Compound  Symmetry  System  experimental value  Functional  Remark  Result
strontium magnesium palladium silicide (SrMgPdSi2)  I-4m2, #119  -  -  HSE06  without LO-TO splitting  highest zone-center phonon 393 cm-1
ordered Zr0.5Ti0.5PtSi  P-4m2, #115  (001)-plane biaxial strain: -1.5%  -  PBEsol  without LO-TO splitting  highest zone-center phonon 345 cm-1
RbLiZrF6  P312  -  -  MS-PBEl  -  volume 18.4 Å³/atom
wolframite WNiO4  -  +3% biaxial strain in (100), no Poisson relaxation  WNiO4 (P2/c): ordered moment 2.25 μB (for Ni, by neutron diffraction, on a single crystal)  PBEsol  not the ground state  largest spin moment on one atom 1.559 μB; energy relative to the unstrained cell 23.41 meV/atom; mean in-plane stress, positive in tension 11.22 GPa
NdCu2Ge2  I4/mmm  -  -  MACE-MPA-0 (machine-learned potential)  -  volume 17.8 Å³/atom
BaAs2B2O7  R32, #155  -  -  MACE-MPA-0+D3(BJ) (machine-learned potential)  -  formation energy -2.26 eV/atom
wurtzite ZnO  P63mc, #186  (11-20)-plane biaxial strain: -0.8%  unstrained ZnO (adamantine, P63mc): electron mobility 200 cm²/(V s) (300 K, Hall mobility)  PBEsol on HSE06 bands + spin-orbit coupling  -  electron mobility at 300 K (mean over directions) 338.8 cm²/(V s); electron mobility at 300 K (in the strained plane, on average) 322.7 cm²/(V s); electron mobility at 300 K (normal to the strained plane) 370.9 cm²/(V s)
KRbCrH5  Pmmm  -  -  r2SCAN+rVV10  not the ground state  volume 16.7 Å³/atom
TaCr2Mn  F-43m  -  -  HISS  -  calculated band gap 0.00 eV
SrRu2SiGe  I4mm  -  -  AM05  -  density of states within about 0.4 eV of the Fermi level 0.468 states/eV per atom; energy of mixing from SrRu2Ge2 and SrRu2Si2 in the I4/mmm structure -3.889 meV/atom
Mg3CdTe4  P-43m  -0.5% uniaxial strain along [111]  -  OFR2  -  volume 33.1 Å³/atom
ordered ZnS0.25Se0.75  Cm, #8  -  -  PBE0  -  calculated band gap 3.18 eV
barium lutetium telluride (BaLuTe2)  R-3m, #166  -  -  MACE-MPA-0 (machine-learned potential)  -  shear modulus (Hill average) 21.65 GPa; Young's modulus (Hill average) 55.31 GPa; elastic constant C11 65.81 GPa; elastic constant C12 20.77 GPa; elastic constant C13 34.83 GPa; elastic constant C33 60.84 GPa
Hf2VPt intermetallic  P4/mmm, #123  -  -  HSE06  -  volume 17.8 Å³/atom
LaAg2Au2In intermetallic  Imm2, #44  -  -  MACE-MPA-0 (machine-learned potential)  doubtful: the cell and its end members may not have kept one structure  energy of mixing from LaAg4In and LaAu4In in the F-43m structure -26.37 meV/atom
CuAl6  C2/m  -  -  r2SCAN  -  calculated band gap 0.00 eV
Ga7P5As2  R3m, #160  -  -  LDA  -  electron effective mass 0.18 m_e
NbAl  Pnma  -  -  r2SCAN-L  -  density of states within about 0.4 eV of the Fermi level 0.558 states/eV per atom
BaPdCuGa intermetallic  R3m, #160  (0001)-plane biaxial strain: -1.5%  -  TM  doubtful  energy relative to the unstrained cell 6.319 meV/atom
lutetium indium vanadium oxide (LuInV2O8)  I-4m2, #119  -  -  r2SCAN+D3(BJ)-ATM  -  volume 12.4 Å³/atom
indium aluminum nitride (InAl2N3)  P3m1, #156  (10-10)-plane biaxial strain: +2.25%  -  r2SCAN  without LO-TO splitting  highest zone-center phonon 809 cm-1
ordered MgMnSn0.25Si0.5Ge0.25  I4mm, #107  -  -  LDA  -  formation energy -0.14 eV/atom
3R-MoS2  -  -1.5% axial strain in the [11-20] direction  -  rev-vdW-DF2  -  mean transverse strain 0.358 %
CuBiSeTe  R-3m, #166  -  -  r2SCAN  without LO-TO splitting  highest zone-center phonon 167 cm-1
AgAuBi2O4  C2/m  -  -  r2SCAN+D4  -  electron effective mass 0.35 m_e
GaIn2AsSb2  P3m1, #156  -  -  HSE06  -  calculated band gap 0.00 eV
Zn4SeTe3  I-42m  -  -  HISS+SOC  -  electron effective mass 0.13 m_e
silver scandium indium sulfide (Ag2ScInS4)  I-4, #82  shear strain of +1.2% between the [001] and [100] directions  -  HSE06  -  calculated band gap 2.61 eV
ordered W0.4Mo0.6  I4/mmm, #139  -  -  PBEsol  -  density of states within about 0.2 eV of the Fermi level 0.549 states/eV per atom; Drude plasma energy (mean over directions) 8.044 eV; Drude plasma energy (in the basal plane) 8.083 eV; Drude plasma energy (along c) 7.967 eV; resistivity times mean free path, ρλ (mean over directions) 6.839 10⁻¹⁶ Ω m²; resistivity times mean free path, ρλ (in the basal plane) 6.779 10⁻¹⁶ Ω m²
HfTa2 intermetallic  P-6m2, #187  using the HfZr2 cell parameters  -  r2SCAN  -  resistivity times mean free path, ρλ (in the basal plane) 8.809 10⁻¹⁶ Ω m²; resistivity times mean free path, ρλ (along c) 18.41 10⁻¹⁶ Ω m²
ordered Ta1.5Nb1.5Ir  R32, #155  -  -  MACE-MPA-0 (machine-learned potential)  without LO-TO splitting  highest zone-center phonon 242 cm-1
Tl2AlIr3Mn3Ta3  Imm2, #44  -  -  r2SCAN  -  formation energy -0.07 eV/atom